Computed values

When TiCoAgAl (space group I-4m2) is calculated with r²SCAN, the volume is 14.3 Å³/atom.
When Rh4Cu2In2BC (space group I4/mmm) is calculated with GGA-PBEsol (remark: without LO-TO splitting), the highest zone-center phonon is 725 cm-1.
We ran mBJ on SrPbIn2Al2Te8 (space group P422) (remark: doubtful) and found that its electron effective mass is 0.21 m_e.
When LaAg2Al2 (space group I4/mmm) is calculated with PET-MAD-S 1.6 (machine-learned potential) (remark: doubtful: it relaxed to a cell whose proportions differ from the given one's by over 8%), the lowest optical phonon at the zone centre (negative if imaginary) is 84.09 cm⁻¹.
When HfCrAl6 (space group P4/mmm) is calculated with PET-OMat-S (machine-learned potential), the lowest optical phonon at the zone centre (negative if imaginary) is 121.8 cm⁻¹.
When Ag2Sb2MnSe6 (space group C2) (C2 order with 67% unlike pairs) is calculated with r²SCAN, the density of states within about 0.4 eV of the Fermi level is 0.380 states/eV per atom, the spin polarisation near the Fermi level is 38.55 %, the largest spin moment on one atom is 4.253 μB and the energy relative to the C2/m order is 4.844 meV/atom.
When cubic perovskite BaMoO3 is calculated with r²SCAN, the density of states within about 0.2 eV of the Fermi level is 0.381 states/eV per atom, the shear modulus (Hill average) is 93.74 GPa, the Young's modulus (Hill average) is 242.3 GPa, the elastic constant C11 is 320.2 GPa, the elastic constant C12 is 131.6 GPa and the elastic constant C44 is 93.38 GPa. When BaMoO3 (Pm-3m) is measured, the shear modulus is 94 GPa (cubic perovskite).
When cubic ZnO2 (+2% uniaxial strain along [110]) is calculated with HSE, the computed band gap is 4.31 eV. Experimentally, ZnO2 (Pa-3) has a band gap of 4.6 eV (nanostructure, optical absorption).
We ran DFT-LDA on FePtCu (space group Imm2) (spins up-up-down) and found that its density of states within about 0.4 eV of the Fermi level is 0.966 states/eV per atom, its spin polarisation near the Fermi level is -5.03 %, its largest spin moment on one atom is 2.711 μB and its energy relative to the parallel start is 142.8 meV per Fe atom.
When BiVSe4 (space group Pnna) is calculated with GGA-PBEsol, the density is 6.809 g/cm³, the mean distance to the nearest neighbour is 2.507 Å, the lattice constant a is 7.184 Å, the lattice constant b is 14.76 Å, the lattice constant c is 5.297 Å and the mean distance from the V site to its 6 nearest neighbours is 2.456 Å.
We ran HSE06+D3(BJ) on C4H4N6S2 (space group C2/c) (at 4 GPa) and found that its volume is 9.7 Å³/atom. Experimentally, C4H4N6S2 (C2/c) at ambient pressure has a volume of 11.82 Å³/atom (293 K, diffraction).
When Al7P4As3 (space group R3m) is calculated with r²SCAN, the electron effective mass is 0.33 m_e.
When RbCN (space group Pmmn) is calculated with HSE, the volume is 26.9 Å³/atom.
We ran rev-vdW-DF2 on Pt6TeSe7 (space group Cm) and found that its density of states within about 0.4 eV of the Fermi level is 0.340 states/eV per atom.
When HfZr2TiN4 (space group C2) is calculated with MACE-MPA-0 (machine-learned potential), the formation energy is -1.74 eV/atom.
We ran BEEF-vdW on Zr3NbAl2C2 (space group P3m1) (-1% biaxial strain in the (0001) plane) and found that its volume is 16.4 Å³/atom.
We ran TM on AlB4N3P2 (space group R3m) and found that its onset of strong absorption (10 per μm) is 4.158 eV, its reflectance at 589 nm is 22.99 %, its refractive index at 589 nm is 2.842, its extinction coefficient at 589 nm is 0.027, its refractive index at 193 nm is 3.510 and its extinction coefficient at 193 nm is 1.657.
When MgHg2STe2 (space group P3m1) is calculated with PET-MAD-S 1.6 (machine-learned potential) (remark: without LO-TO splitting), the highest zone-center phonon is 265 cm-1.
When CuBiO2 (space group P21/m) is calculated with r²SCAN, the volume is 16.2 Å³/atom.
When MgZn5S6 (space group C222) (-2% uniaxial strain along [001]) is calculated with HSE, the computed smallest direct gap is 3.494 eV, the hole mass (harmonic mean over directions) is 0.498 m_e and the median energy of the optical transitions is 7.620 eV.
We ran r²SCAN on Y6IrO12 (space group R-3) and found that its magnetic moment is 0.16 μB/atom.
When In3Ga2AlP6 (space group Pm) (at 6 GPa) is calculated with PET-OMAD-S+D3(BJ) (machine-learned potential), the volume is 20.6 Å³/atom.
We ran r²SCAN on Re3Si (space group Fm-3m) and found that its formation energy is 0.12 eV/atom. In the lab, Re3Si (phase not stated) shows a formation enthalpy of -12.6 kcal/mol (298 K).
When C2H6IN (space group Pbca) is calculated with PET-OMAD-S+D3(BJ) (machine-learned potential) (remark: doubtful: it relaxed to a cell whose proportions differ from the given one's by over 8%; without LO-TO splitting), the highest zone-center phonon is 3060 cm-1.